FePt2Ni [P4/mmm, no. 123], (001) in-plane biaxial strain of +1%, no out-of-plane cell relaxation
functional: EAM (force field)
remark: without LO-TO splitting
maximum zone-center phonon frequency (no LO-TO splitting): 231 cm⁻¹

PtIrAl2 [Fm-3m, no. 225]
functional: GAM
remark: without LO-TO splitting
maximum zone-center phonon frequency (no LO-TO splitting): 335 cm⁻¹

NbCdGa2 [P4/mmm, no. 123]
functional: PBEsol
remark: without LO-TO splitting
maximum zone-center phonon frequency (no LO-TO splitting): 216 cm⁻¹

MgAg2TiS4 [I-42m, no. 121]
functional: SevenNet-l3i5 (machine-learned potential)
remark: without LO-TO splitting
maximum zone-center phonon frequency (no LO-TO splitting): 387 cm⁻¹

KAlSbH [R3m, no. 160], (0001) biaxial strain, ε = +2%
functional: PBEsol+D4
remark: without LO-TO splitting
maximum zone-center phonon frequency (no LO-TO splitting): 1558 cm⁻¹

CsRbLiInH6 [P3m1, no. 156]
functional: PBEsol
remark: without LO-TO splitting
maximum zone-center phonon frequency (no LO-TO splitting): 1328 cm⁻¹

ZrCuSiAs-type LaZnAsO
functional: optB88-vdW+U
remark: without LO-TO splitting
maximum zone-center phonon frequency (no LO-TO splitting): 423 cm⁻¹

CdZn6S7 [R3m, no. 160], shear strain of +1.8% between the [11-20] and [0001] directions
functional: HSE06
remark: without LO-TO splitting
maximum zone-center phonon frequency (no LO-TO splitting): 346 cm⁻¹

CsNaS [P63/mmc]
functional: PET-OMAD-S (machine-learned potential)
remark: without LO-TO splitting
maximum zone-center phonon frequency (no LO-TO splitting): 234 cm⁻¹

HfTiPd2W2 [Imm2]
functional: PET-OMat-S (machine-learned potential)
remark: without LO-TO splitting
maximum zone-center phonon frequency (no LO-TO splitting): 282 cm⁻¹

Ba2SbBr [P4/mmm, no. 123]
functional: PBEsol
remark: without LO-TO splitting
maximum zone-center phonon frequency (no LO-TO splitting): 113 cm⁻¹

CaCoS2O8 [C2/m]
functional: HSE06
remark: without LO-TO splitting
maximum zone-center phonon frequency (no LO-TO splitting): 1265 cm⁻¹

AuSbO4 [C2/c, no. 15]
functional: PET-OMAD-S (machine-learned potential)
remark: without LO-TO splitting
maximum zone-center phonon frequency (no LO-TO splitting): 673 cm⁻¹

MgPb2Zn2S5 [R3m]
functional: PBEsol
remark: without LO-TO splitting
maximum zone-center phonon frequency (no LO-TO splitting): 312 cm⁻¹

Pb2Cd2Se3Te [Pm, no. 6]
functional: SevenNet-l3i5 (machine-learned potential)
remark: without LO-TO splitting
maximum zone-center phonon frequency (no LO-TO splitting): 162 cm⁻¹

NiAu7 [Fm-3m, no. 225]
functional: PBEsol
remark: without LO-TO splitting
maximum zone-center phonon frequency (no LO-TO splitting): 174 cm⁻¹

CdHgZn2S4 [Cm, no. 8]
functional: SevenNet-0 (machine-learned potential)
remark: without LO-TO splitting
maximum zone-center phonon frequency (no LO-TO splitting): 284 cm⁻¹

chalcopyrite ZnGeN2, (001) biaxial strain, ε = -0.5%
functional: PBEsol
remark: without LO-TO splitting
maximum zone-center phonon frequency (no LO-TO splitting): 749 cm⁻¹
lab value: unstrained ZnGeN2 (Pna21): highest zone-centre phonon 785.9 cm⁻¹ (single crystal, polarized micro-Raman)

VNbCSn [P-6m2, no. 187]
functional: PET-MAD-S 1.6 (machine-learned potential)
remark: without LO-TO splitting
maximum zone-center phonon frequency (no LO-TO splitting): 604 cm⁻¹

Ga3AlPAs3 [P3m1, no. 156], (0001) biaxial strain, ε = +1%
functional: PBEsol
remark: without LO-TO splitting
maximum zone-center phonon frequency (no LO-TO splitting): 371 cm⁻¹

SiPtO4 [Cmmm, no. 65]
functional: MACE-MPA-0 (machine-learned potential)
remark: without LO-TO splitting
maximum zone-center phonon frequency (no LO-TO splitting): 799 cm⁻¹

SrMgTi2N4 [P4mm, no. 99]
functional: PET-OMat-S (machine-learned potential)
remark: without LO-TO splitting
maximum zone-center phonon frequency (no LO-TO splitting): 833 cm⁻¹

CaGaAlS4 [P4/nbm, no. 125], using the SrGaAlS4 cell parameters
functional: PBEsol
remark: without LO-TO splitting
maximum zone-center phonon frequency (no LO-TO splitting): 480 cm⁻¹

Li5CuO4 [C2/m, no. 12], (100) biaxial strain, ε = -1.5%
functional: MACE-MPA-0 (machine-learned potential)
remark: without LO-TO splitting
maximum zone-center phonon frequency (no LO-TO splitting): 595 cm⁻¹

BaMnRhP2 [I-4m2]
functional: MACE-MPA-0 (machine-learned potential)
remark: without LO-TO splitting
maximum zone-center phonon frequency (no LO-TO splitting): 305 cm⁻¹

Ba3Sr5Ge16 [Pm, no. 6]
functional: PET-MAD-S 1.6 (machine-learned potential)
remark: without LO-TO splitting
maximum zone-center phonon frequency (no LO-TO splitting): 289 cm⁻¹

Cd3Hg3SeTe5 [Pmm2, no. 25]
functional: PET-OMat-S+D3(BJ) (machine-learned potential)
remark: without LO-TO splitting
maximum zone-center phonon frequency (no LO-TO splitting): 168 cm⁻¹

KNaAg2C4N4 [P2/m, no. 10], pressure: 6 GPa
functional: PBE0
remark: without LO-TO splitting
maximum zone-center phonon frequency (no LO-TO splitting): 2271 cm⁻¹

Sn3Si5 [P-43m]
functional: PET-OMat-S (machine-learned potential)
remark: without LO-TO splitting
maximum zone-center phonon frequency (no LO-TO splitting): 410 cm⁻¹

Sn2GeSi5 [P3m1, no. 156], (0001) biaxial strain, ε = -1.6%
functional: r²SCAN
remark: without LO-TO splitting
maximum zone-center phonon frequency (no LO-TO splitting): 464 cm⁻¹

beta-GaS
functional: rVV10
remark: without LO-TO splitting
maximum zone-center phonon frequency (no LO-TO splitting): 343 cm⁻¹
lab value: highest zone-centre phonon 360.7 cm⁻¹ (β, 298 K, A1g mode, Raman)

HfV2SiC4 [P3m1, no. 156]
functional: HSE06
remark: without LO-TO splitting
maximum zone-center phonon frequency (no LO-TO splitting): 727 cm⁻¹